First-principles data

crystal & symmetry & system & theory & remark & calculated Eg [eV] & observed \\
\hline
Nb2Co3Cu & R-3m & - & LAK & - & 0.00 & - \\
AlLuSe4Zn & I-4 & under 1 GPa pressure & HSEsol & - & 2.75 & - \\
Cu2GeSTe3Zn & Cm & -2.4% equibiaxial strain in (001) & r2SCAN meta-GGA & - & 0.00 & - \\
Ag3BiSe4 & Fmm2 & - & DFT-LDA & - & 0.00 & - \\
FSTb & P4/nmm & - & MS-B86bl & - & 0.00 & - \\
C3LuY3 & Cc & lattice parameters set to LuSc3C3 values & HSE06 hybrid DFT & - & 0.32 & - \\
AsIn2Mg4N8P & Pm & - & HSE06 hybrid DFT & - & 3.10 & - \\
C4H5N3O5 & P-1 & -1.2% equibiaxial strain in (001) & rVV10 & - & 2.42 & - \\
GaSiZr6 & P-6m2 & - & HSEsol & - & 0.00 & - \\
villiaumite (FNa) & - & -0.8% equibiaxial strain in (001) & HSE06@PBE & - & 8.58 & unstrained FNa (Fm-3m): band gap = 11.5 eV (approximate value) \\
Sc2Se2Te & Immm & - & mBJ & - & 1.21 & - \\
FeCoPtNi & P2/m & +2% biaxial strain in the (100) plane & vdW-DF-C09 & - & 0.00 & - \\
Cd3Al2Se6 & R3 & - & evGW@r2SCAN & - & 2.97 & - \\
Ag2P2Sn & P-3m1 & - & MS-B86bl & - & 0.00 & - \\
Hg4SeTe4Zn & Imm2 & - & HSE06 hybrid DFT & - & 0.18 & - \\
PtZn7 & Fm-3m & - & HSE06 hybrid DFT & - & 0.00 & - \\
As2Mo & C2/m & +3.6% equibiaxial strain in (001) & SCAN+rVV10 & - & 0.00 & unstrained As2Mo (C2/m): band gap = 0 eV (a metal, no gap) \\
Fe5Pt3 & I4/mmm & lattice parameters set to Fe5Co3 values & DFT (PBEsol) & - & 0.00 & - \\
AlH6KRu & P312 & - & GW (G0W0@r2SCAN) & - & 3.62 & - \\
Al9NiRu2Ti4 & P4mm & uniaxial ε_[001] = +3%, ε⊥ = 0 & HSE06 hybrid DFT & - & 0.00 & - \\
CsErS2 & P63/mmc & - & HISS & not the ground state & 0.00 & - \\
MnNb5 & P4/mmm & +2% strain applied along the [100] axis & HSE06 hybrid DFT & - & 0.00 & - \\
pyrite-type O2Pb & - & -0.5% equibiaxial strain in (001) & mBEEF & - & 0.00 & unstrained O2Pb (β, P42/mnm): optical gap = 1.7 eV \\
AgNb & P4/nmm & - & HSE06 hybrid DFT & - & 0.00 & - \\
L12 FePd3 & - & -2.4% strain applied along the [110] axis & r2SCAN meta-GGA & - & 0.00 & unstrained FePd3 (Pm-3m): band gap = 0 eV (a metal, no gap) \\
Cu2K2S4Th & C2/m & - & HSE06 hybrid DFT & - & 2.10 & band gap = 2.17 eV (optical measurement) \\
GeIr2SiZr & I4mm & - & TM & - & 0.00 & - \\
Ca3PSb & Pmmn & - & HSE06 hybrid DFT & - & 1.32 & - \\
GeNb4Si3W2 & Cm & - & HISS & - & 0.00 & - \\
Ca2Ni3Pt & R-3m & - & HISS & - & 0.00 & - \\
RbLiPb2S3 & Cm & - & HSE12s+SOC & - & 1.85 & - \\
Cu4GeSiZr3 & P-6 & - & vdW-DF-C09 & - & 0.00 & - \\